Simulation summary

crystal	symmetry	system	functional	result	experimental value
YAgSSe	P21	-	MACE-MPA-0 (machine-learned potential)	cell volume per atom 23.5 A^3/atom	-
orthorhombic Al4NiPt2Rh	Imm2, no. 44	-1.6% uniaxial strain parallel to [010]	r²SCAN	unit cell dimension b 5.868 Å; ρ_calc 10.15 g/cc; average nearest-neighbor distance ⟨d_NN⟩ 2.572 Å; average strain perpendicular to the loading direction 0.825 %	-
monoclinic IrTi5	C2/m, no. 12	-	HISS	cell volume per atom 16.1 A^3/atom	-
Ru4NiRh3Co6	Pm	-	GGA-PBEsol	D(E) averaged from about 0.4 eV below to about 0.4 eV above E_F 1.284 states/eV per atom; spin polarisation near the Fermi level -22.96 %; maximum site-projected spin moment 1.849 μ_B	-
rhombohedral Pb5S2SeTe2	R-3m, no. 166	-	GGA-PBEsol	ΔH_f -0.46 eV per atom	-
Cs3Na3Bi2	P3m1	-	PET-OMAD-S (machine-learned potential)	elastic stiffness c44 5.70 GPa; isotropic Poisson ratio (VRH) 0.243; longitudinal wave speed c_L in a polycrystal 1.959 km s⁻¹; transverse sound velocity v_t of the polycrystalline aggregate 1.141 km s⁻¹; θ_D^el 107.0 K	-
URhAl	P-62m	-	r²SCAN	total magnetic moment per atom 0.73 μB per atom	saturation moment per atom 0.35 μB (single crystal, 2 K, SQUID magnetometry)
tetragonal Ca3O7V2	I4/mmm, no. 139	-	GGA-PBEsol	D(E) averaged from about 0.4 eV below to about 0.4 eV above E_F 0.285 states/eV per atom	-
tetragonal AlFe2Mn	I4/mmm, no. 139	-	GGA-PBEsol	cell volume per atom 11.1 A^3/atom	-
triclinic C2N2Se2Sn	P-1, no. 2	-	rev-vdW-DF2	ΔH_f 0.24 eV per atom	-
C14H12Cl6Si2	P-1	at 1.5 GPa	HSE06+D3	calculated VBM–CBM gap 5.13 eV	-
bcc Sn	Im-3m	at 3 GPa	GFN1-xTB (tight binding)	cell volume per atom 19.3 A^3/atom	Sn (I41/amd) at ambient pressure: volume 27.05 Å³/atom (diffraction)